First-principles data

Within PBE, half-Heusler HfNiSn in F-43m is found to have a lattice parameter along the a axis of 6.123 angstrom. In the lab, it shows a = 6.083 Å (AgAsMg type, powder).

K2WO4 (potassium orthotungstate) in C2/m, #12 was studied in PBE, where its lattice parameter along the a axis equals 12.546 angstrom, its lattice constant b equals 6.257 angstrom, its unit cell dimension c equals 7.680 angstrom and its beta equals 116.17 deg. Measurements on K2WO4 (C2/m) find a = 12.39, b = 6.105, c = 7.56 Å (crystal structure determination, on the paper's own axes).

NaCl-type samarium(II) sulfide (4f in valence) was studied in r2SCAN+rVV10, where its lattice parameter along the a axis equals 5.804 angstrom. In experiments on it, a = 5.97 Å.

Within optB88-vdW, rutile nickelous fluoride is found to have a lattice parameter along the a axis of 4.675 angstrom and a unit cell dimension c of 3.092 angstrom. Measurements on it find a = 4.65, c = 3.08 Å (rutile).

Within HSEsol, Magnéli phase W10O29 is found to have a lattice parameter along the a axis of 11.961 angstrom, a lattice constant b of 3.749 angstrom, a unit cell dimension c of 23.472 angstrom and a beta of 94.37 deg. When it is measured, a = 12.08, b = 3.782, c = 23.62 Å (polycrystal, powder X-ray diffraction, on the paper's own axes).

Ba2NiWO6 in Fm-3m was studied in PBE+U, where its lattice parameter along the a axis equals 8.169 angstrom. In the lab, it shows a = 8.075 Å (polycrystal, powder X-ray diffraction).

CuSe3Br in Pmna, #53 was studied in HSE06, where its lattice parameter along the a axis equals 14.354 angstrom, its lattice constant b equals 4.941 angstrom and its unit cell dimension c equals 7.602 angstrom. In the lab, it shows a = 14.363, b = 4.488, c = 7.696 Å (diffraction, on the paper's own axes).

Within PBE+D3, LaB4 (lanthanum tetraboride) in P4/mbm, #127 is found to have a lattice parameter along the a axis of 7.251 angstrom and a unit cell dimension c of 4.152 angstrom. Experiment gives it a = 7.324, c = 4.181 Å (diffraction).

Rb2Zn3(SeO3)4 in P21/c was studied in rVV10, where its lattice parameter along the a axis equals 14.433 angstrom, its lattice constant b equals 6.933 angstrom, its unit cell dimension c equals 14.738 angstrom and its beta equals 93.64 deg.

Within MS2, Td-tungsten(IV) telluride is found to have a lattice parameter along the a axis of 3.429 angstrom, a lattice constant b of 6.251 angstrom and a unit cell dimension c of 15.118 angstrom. Experiment gives WTe2 (Pmn21) a = 3.496, b = 6.282, c = 14.073 Å (orthorhombic Td, earlier experimental lattice parameter, on the paper's own axes).

Within PBE+D3, C15 LaRu2 in Fd-3m is found to have a lattice parameter along the a axis of 7.627 angstrom. When it is measured, a = 7.763 Å (diffraction).

CaC2-type lutetium dicarbide was studied in r2SCAN, where its lattice parameter along the a axis equals 3.557 angstrom and its unit cell dimension c equals 6.021 angstrom. Experimentally, it has a = 3.563, c = 5.964 Å (CaC2 type, 297 K, neutron diffraction).

Within PBE, TiBr4 (titanium(IV) bromide) in Pa-3, #205 is found to have a lattice parameter along the a axis of 12.488 angstrom. As measured, it has a = 11.25 Å (cubic, SnI4 type).

IrSe2 (iridium(IV) selenide) in Pnma, #62 was studied in vdW-DF2, where its lattice parameter along the a axis equals 22.068 angstrom, its lattice constant b equals 3.901 angstrom and its unit cell dimension c equals 6.238 angstrom. Experiment gives it a = 20.94, b = 3.74, c = 5.93 Å (diffraction, on the paper's own axes).

Ta3N5 in Cmcm was studied in r2SCANh, where its lattice parameter along the a axis equals 3.863 angstrom, its lattice constant b equals 10.246 angstrom and its unit cell dimension c equals 10.281 angstrom. When Ta3N5 (Cmcm) is measured, a = 3.886, b = 10.212, c = 10.262 Å (diffraction, on the paper's own axes).

CaSnO3 (calcium metastannate) in Pnma, #62 was studied in optB88-vdW, where its lattice parameter along the a axis equals 5.730 angstrom, its lattice constant b equals 7.945 angstrom and its unit cell dimension c equals 5.542 angstrom. In the lab, CaSnO3 (Pnma) shows a = 3.93 Å (perovskite, cubic or pseudocubic cell, on the paper's own axes).

Within revPBE, InTe in Fm-3m is found to have a lattice parameter along the a axis of 6.349 angstrom. In the lab, InTe (Fm-3m) shows a = 6.18 Å (cubic rocksalt, 300 K, powder X-ray diffraction).

Within r2SCAN, Cd4As2Br3 in Pa-3, #205 is found to have a lattice parameter along the a axis of 12.742 angstrom. As measured, it has a = 12.625 Å (150 K, diffraction).

Rh2Si in Pnma, #62 was studied in HSE06, where its lattice parameter along the a axis equals 5.471 angstrom, its lattice constant b equals 3.905 angstrom and its unit cell dimension c equals 7.270 angstrom. As measured, it has a = 5.41, b = 3.93, c = 7.38 Å (X-ray diffraction, on the paper's own axes).

mullite-type PbAlO(BO3) was studied in LAK, where its lattice parameter along the a axis equals 7.014 angstrom, its lattice constant b equals 5.785 angstrom and its unit cell dimension c equals 8.151 angstrom. Measurements on it find a = 6.921, b = 5.713, c = 8.021 Å (295 K, powder neutron diffraction, on the paper's own axes).

1T-titanium disulphide in P-3m1, #164 was studied in PBEsol, where its lattice parameter along the a axis equals 3.353 angstrom and its unit cell dimension c equals 5.652 angstrom. As measured, it has a = 3.4 Å (powder X-ray diffraction).

Within revPBE+D3, cubic plumbous fluoride is found to have a lattice parameter along the a axis of 6.000 angstrom. Experimentally, it has a = 5.94 Å.

LuNi in Pnma, #62 was studied in rVV10, where its lattice parameter along the a axis equals 6.902 angstrom, its lattice constant b equals 4.105 angstrom and its unit cell dimension c equals 5.350 angstrom.

monoclinic nickel diphosphide was studied in MS2, where its lattice parameter along the a axis equals 6.435 angstrom, its lattice constant b equals 5.597 angstrom, its unit cell dimension c equals 5.597 angstrom and its beta equals 120.53 deg. In experiments on NiP2 (C2/c), a = 6.374, b = 5.616, c = 5.629 Å (single crystal, 100 K, single-crystal X-ray diffraction, on the paper's own axes).

Within vdW-DF2, Ga4SnS7 in Pc, #7 is found to have a lattice parameter along the a axis of 7.558 angstrom, a lattice constant b of 6.600 angstrom, a unit cell dimension c of 12.910 angstrom and a beta of 106.31 deg. When it is measured, a = 7.269, b = 6.361, c = 12.408 Å (293 K, X-ray diffraction, on the paper's own axes).

Within rev-vdW-DF2, YPtSb in F-43m is found to have a lattice parameter along the a axis of 6.582 angstrom. As measured, YPtSb (F-43m) has a = 6.532 Å (powder).

Within PBE0, auricupride (Cu3Au) is found to have a lattice parameter along the a axis of 3.770 angstrom. In the lab, Cu3Au (Pm-3m) shows a = 3.747 Å (L1_2).

Within SCAN, C15 TmPt2 is found to have a lattice parameter along the a axis of 7.513 angstrom. In the lab, it shows a = 7.556 Å (diffraction).

Within rVV10, scheelite-type strontium molybdate(VI) in I4_1/a, #88 is found to have a lattice parameter along the a axis of 5.443 angstrom and a unit cell dimension c of 12.076 angstrom. Experiment gives it a = 5.391, c = 12.012 Å (tetragonal scheelite, 300 K, powder XRD).

Within HSEsol, K4Ge(P2S6)2 in C2/c, #15 is found to have a lattice parameter along the a axis of 12.169 angstrom, a lattice constant b of 7.903 angstrom, a unit cell dimension c of 23.167 angstrom and a beta of 100.48 deg.

CsSmCdSe3 in Cmcm, #63 was studied in revTPSS, where its lattice parameter along the a axis equals 4.323 angstrom, its lattice constant b equals 16.187 angstrom and its unit cell dimension c equals 11.213 angstrom. In experiments on CsSmCdSe3 (Cmcm), a = 4.3, b = 15.779, c = 11.201 Å (153 K, diffraction, on the paper's own axes).

full-Heusler Mn2VAl was studied in r2SCAN, where its lattice parameter along the a axis equals 6.058 angstrom. Experiment gives Mn2VAl (Fm-3m) a = 5.897 Å (L2_1).